Calculated properties

At the PET-OMAD-S (machine-learned potential) level, orthorhombic CdSbP in I2_12_12_1, no. 24 shows a compression modulus of 39 GPa.
According to PET-OMat-S (machine-learned potential), hexagonal Ta4Ru3 in P6/mmm, no. 191 (remark: without LO-TO splitting) has a top zone-centre optical mode of 270 cm⁻¹.
At the DFT-HSE06 level, tetragonal Mg4ZnGa in I422, no. 97 shows a ΔE_f of -0.09 eV/atom.
According to PET-MAD-S 1.6 (machine-learned potential), orthorhombic In4N3Sb in Pmm2, no. 25 has a ΔE_f of 0.06 eV/atom.
At the DFT-r2SCAN level, rhombohedral BaSrCuZn in R3m, no. 160 shows a ρ(300 K) of 37.4 μΩ cm.
At the PET-MAD-S 1.6 (machine-learned potential) level, tetragonal SrS2 in I4/mcm, no. 140 shows an average κ_L at 300 K of 5.169 W m⁻¹ K⁻¹, an in-plane (⊥ c) lattice thermal conductivity at 300 K of 5.370 W m⁻¹ K⁻¹, a lattice thermal conductivity in the c direction at 300 K of 4.767 W m⁻¹ K⁻¹ and a directionally averaged lattice thermal conductivity at 300 K without isotope scattering of 5.205 W m⁻¹ K⁻¹.
According to BEEF-vdW, hexagonal MoN in P6_3/mmc, no. 194 has a mean atomic volume of 10.2 Å³/atom. In experiments on MoN (P63mc), the volume is 10.01 Å³/atom (diffraction).
At the BLYP level, orthorhombic Sc3HfAl2Rh6 in Immm, no. 71 (remark: doubtful: it includes the strain energy of another functional's geometry) shows a ΔE_f of -1.05 eV/atom.
At the DFT-PBEsol level, La3Ag2Al in P-3m1 shows a mean density of states in a window of roughly ±0.2 eV centred on E_F of 1.016 states/eV per atom, a modulus of rigidity (Hill average) of 12.52 GPa, a Young's modulus (Voigt–Reuss–Hill average) of 34.92 GPa, a second-order elastic constant C11 of 78.53 GPa, a second-order elastic constant C12 of 51.37 GPa and a second-order elastic constant C13 of 35.41 GPa.
At the DFT-r2SCAN level, rhombohedral HfV2MoO6 in R3, no. 146 (remark: doubtful) shows a mean atomic volume of 11.2 Å³/atom.
According to DFT (LDA), Zr2MoRu in Fm-3m has a mean atomic volume of 17.0 Å³/atom.
According to r2SCAN+SOC, tetragonal LuZrZnCd in I4/mmm, no. 139 has a mean atomic volume of 21.1 Å³/atom.
According to SevenNet-0 (machine-learned potential), YCu4Zn2 in I4/mmm (+2.25% biaxial strain in the (001) plane) has a lowest zone-center optical phonon frequency (negative if imaginary) of 84.03 cm⁻¹.
According to HISS, cubic ZnGaAl in F-43m, no. 216 has a calculated bandgap energy of 0.00 eV.
At the TASK level, trigonal NaLi2LaBi2 in P-3m1, no. 164 (with the lattice vectors of NaLi2LaSb2) shows a calculated bandgap energy of 1.01 eV.
At the DFT-r2SCAN level, tetragonal RuPtAl2 in P4/mmm, no. 123 shows a ΔE_f of -1.01 eV/atom.